First-principles data

Task: estimate the LDA result for gallium phosphate (GaPO4) in #62.
Answer: V/N 10.3 A^3/atom
When GaPO4 (P3121) is measured, the volume is 12.74 Å³/atom (293 K, diffraction).

Q: What does PBEsol give for Mo2Fe in #164 (P-3m1 chemical order, 50% hetero-pairs)?
A: The V/N is 14.1 A^3/atom.

Q: What does PBEsol give for tungsten trioxide (WO3) in #221 (uniaxial strain ∥ [001]: +1%)?
A: The V/N is 13.9 A^3/atom.
Experiment gives unstrained WO3 (P21/c) a volume of 13.24 Å³/atom (diffraction).

Task: estimate the PBEsol result for GaScO3 in C2/m.
Answer: V/N 11.8 A^3/atom

Q: What does r2SCAN+rVV10 give for ScBN2 in Cmm2?
A: The V/N is 13.4 A^3/atom.

Task: estimate the PBEsol result for Cu2Cs2Cl3Br3 in #8.
Answer: V/N 28.0 A^3/atom

Task: estimate the PBE+D3(BJ) result for ordered AuBr0.5I0.5 in #38 (under biaxial strain of +1% in the (010) plane).
Answer: V/N 28.5 A^3/atom

Q: What does LDA give for sodium tetrathiostannate (Na4SnS4) in #114 (uniaxial strain ∥ [110]: -1%)?
A: The V/N is 22.2 A^3/atom.

Q: What does r2SCAN give for LiRbS in #194?
A: The V/N is 25.2 A^3/atom.
As measured, LiRbS (P4/nmm) has a volume of 23.67 Å³/atom (diffraction).

Q: What does SevenNet-0 (machine-learned potential) give for LaSH in #129?
A: The V/N is 18.4 A^3/atom.

Q: What does PET-OMat-S (machine-learned potential) give for Pb3S2Se in #139?
A: The V/N is 28.1 A^3/atom.

Task: estimate the PBEsol result for Co6ZrGe6 in #191.
Answer: V/N 12.8 A^3/atom
In experiments on it, the volume is 13.32 Å³/atom (diffraction).